Simulation summary

| compound | symmetry | system | method | remark | result | expt. |
|---|---|---|---|---|---|---|
| 4H-SiC | - | relaxed from P63mc | GFN1-xTB (tight binding) | - | energy relative to the R3m phase 7.76 meV atom⁻¹ | - |
| Cs₂HgF₄ | No. 139 | biaxial ε_∥ = +1.5%, (001) plane | WC | - | mean atomic volume 22.6 Å^3/atom | - |
| Y₂Mg₃Cd₅ | No. 38 | - | PBEsol | - | electronic DOS in a window of about ±0.2 eV centered on the Fermi energy 0.540 states/eV per atom | - |
| MnFe₄Ni₁₁ | No. 8 | biaxial ε_∥ = +2.4%, (010) plane | MACE-MPA-0 (machine-learned potential) | - | strain energy per atom 8.202 meV atom⁻¹; mean biaxial stress (tension positive) 4.564 GPa | - |
| FePtB | No. 46 | - | PBEsol | - | formation enthalpy -0.15 eV atom⁻¹ | - |
| TiNb₂Mo₃N₆ | No. 156 | - | PBEsol | - | mean atomic volume 10.0 Å^3/atom | - |
| V₂SnSiH₂ | No. 25 | at the lattice parameters of V₂SnGeH₂ | PW91 | - | electronic DOS in a window of about ±0.2 eV centered on the Fermi energy 0.505 states/eV per atom | - |
| AgInV₂O₆ | No. 63 | - | r2SCAN | - | magnetic moment 0.00 μB/atom | - |
| CaB2SnO6 | R-3 | - | PBE | - | mean atomic volume 11.4 Å^3/atom | volume 10.96 Å³/atom (diffraction) |
| MoB₂ | No. 194 | biaxial ε_∥ = +1.5%, (112̄0) plane | LAK | - | calculated electronic band gap 0.00 eV | unstrained MoB2 (hexagonal, P6/mmm): band gap 0 eV (metallic, no gap) |
| GaAlN2 | P3m1 | - | HSE06 | - | calculated electronic band gap 4.13 eV | - |
| TaVS₅ | No. 107 | at 4 GPa | PBEsol | - | mean atomic volume 28.8 Å^3/atom | - |
| B₂NP | No. 187 | - | LDA | - | calculated electronic band gap 0.38 eV | - |
| SiGe₇ | No. 8 | biaxial ε_∥ = +1%, (010) plane | r2SCAN | - | strain energy per atom 2.271 meV atom⁻¹; mean biaxial stress (tension positive) 1.827 GPa | - |
| Au2CuSn | P4mm | - | PBEsol | - | formation enthalpy -0.05 eV atom⁻¹ | - |
| Ag₅CuSn₂ | No. 25 | - | PBEsol | doubtful: it includes the strain energy of another functional's geometry | formation enthalpy 0.01 eV atom⁻¹ | - |
| PbGe | No. 216 | at 4 GPa | LDA | - | lattice parameter along the a axis 6.106 angstrom; theoretical density 8.163 g/cm^3; nearest-neighbor distance averaged over all atoms 2.644 angstrom; average of the 4 shortest interatomic distances from the Pb site 2.644 angstrom | - |
| Co2AgCu | R3m | +2% biaxial strain in the (0001) plane | PBEsol | - | magnetic moment 0.82 μB/atom | - |
| W₂TeO₉ | No. 65 | - | WC | - | orientationally averaged effective hole mass (harmonic average) 1.769 m0 | - |
| SrIn2P2 | P63/mmc | +3% uniaxial strain along [0001] | SCAN | - | orientationally averaged effective hole mass (harmonic average) 0.155 m0 | - |
| BaSrZrTiO₆ | No. 47 | at 4 GPa | PET-OMat-S (machine-learned potential) | - | mean atomic volume 13.4 Å^3/atom | - |
| CdInAlSe4 | - | sheet | HSE06@PBE | - | calculated E_g (direct) 1.241 eV | - |
| Sb2Al3As5 | R3m | - | SevenNet-0 (machine-learned potential) | - | compression modulus 40 GPa | - |
| MgNi₂Ga | No. 225 | - | LDA | - | compression modulus 155 GPa | - |
| WMoSe₄ | No. 187 | - | rev-vdW-DF2 | - | mean atomic volume 20.6 Å^3/atom | - |
| TaCuAl₁₀ | No. 148 | - | EAM (force field) | without LO-TO splitting | highest Γ-point phonon frequency 294 cm-1 | - |
| Pt₄GeSi₃ | No. 11 | at 10 GPa | PBE | - | theoretical density 13.46 g/cm^3; nearest-neighbor distance averaged over all atoms 2.438 angstrom; average of the 13 shortest interatomic distances from the Pt site 2.864 angstrom | - |
| Sr₂PbSnO₆ | No. 12 | - | SCAN | - | calculated electronic band gap 1.09 eV | - |
| LiAlPI | No. 186 | biaxially strained by +2% in the (0001) plane, cell otherwise fixed | PBE+D3 | doubtful | electronic DOS in a window of about ±0.2 eV centered on the Fermi energy 0.163 states/eV per atom | - |
| AlBP₂ | No. 6 | +1% axial strain in the [001] direction | LDA | - | CBM effective mass 0.36 m0 | - |
| AuPb₄ | No. 68 | - | WC | - | calculated electronic band gap 0.00 eV | - |
| Sb₄SeS | No. 156 | - | r²SCAN+rVV10 | doubtful: it includes the strain energy of another functional's geometry | formation enthalpy -0.10 eV atom⁻¹ | - |